Computed values

Task: estimate the HSE06 result for BaHfBi2 (R-3m).
Answer: bulk modulus 48 GPa

Q: What does HSE06+D3(BJ) give for sudovikovite (PtSe2) (under uniaxial strain of +0.5% in the [11-20] direction) (remark: doubtful: it relaxed to a cell whose proportions differ from the given one's by over 8%)?
A: The V/N is 19.1 Å³/atom.
In experiments on unstrained PtSe2 (P-3m1), the volume is 20.18 Å³/atom (diffraction).

Task: estimate the r2SCAN result for In4GaP4Sb (Imm2).
Answer: heat of formation -0.32 eV atom⁻¹

Task: estimate the r2SCAN result for BaNi (P6_3/mmc) (same cell size and shape as BaPt).
Answer: average nearest-neighbor distance ⟨dNN⟩ 2.985 angstrom and Ni-site bond length averaged over the 2 nearest neighbours 2.743 angstrom

Task: estimate the PBEsol result for RbBaSbCl6 (P312).
Answer: heat of formation -1.72 eV atom⁻¹

Q: What does HSE06 give for InAlBP3 (P3m1) (on the lattice of InAlBAs3) (remark: without LO-TO splitting)?
A: The highest-frequency Γ mode without LO–TO splitting is 666 cm^-1.

Q: What does N12 give for KTl2TaO4 (Cm)?
A: The V/N is 21.7 Å³/atom.

Task: estimate the evGW0@r2SCAN result for Li2TlGaS4 (I-4).
Answer: computed band-gap energy 3.43 eV

Task: estimate the PBEsol result for Cs2AuAs (Cmcm) (remark: without LO-TO splitting).
Answer: highest-frequency Γ mode without LO–TO splitting 206 cm^-1

Task: estimate the HSE06 result for LaScAs (P4/nmm).
Answer: lowest zone-center optical phonon frequency (negative if imaginary) 90.76 cm^-1

Q: What does MACE-MPA-0 (machine-learned potential) give for ScTiCuGa (P4mm) (remark: doubtful: it relaxed to a cell whose proportions differ from the given one's by over 8%)?
A: The stiffness matrix element C44 is 63.68 GPa, the Poisson's ratio (Voigt–Reuss–Hill average) is 0.317, the polycrystalline longitudinal elastic wave velocity vl is 4.950 km/s, the polycrystalline shear wave velocity is 2.562 km/s and the elastic-constant Debye temperature TD is 335.4 K.

Q: What does rVV10 give for HfS3 (P2_1/m) (+3% axial strain along [100] at fixed cross-section)?
A: The computed minimum direct band gap is 1.208 eV.
In the lab, HfS3 (monoclinic ZrSe3-type, P21/m) shows a smallest direct gap of 2.3 eV (nanostructure, UV-vis-NIR absorption).